Q: What does r2SCAN give for Ag2Li2OS in Immm, #71?
A: The volume is 17.1 Å³/atom.

Task: estimate the PBE result for CoPW in Pnma, #62.
Answer: volume 12.2 Å³/atom

Task: estimate the PBEsol result for BaCClNS in P21/m, #11.
Answer: volume 22.6 Å³/atom
In the lab, it shows a volume of 23.32 Å³/atom (diffraction).

Q: What does r2SCAN give for zinc-blende Si0.5Ge0.5 in F-43m, #216?
A: The volume is 21.3 Å³/atom.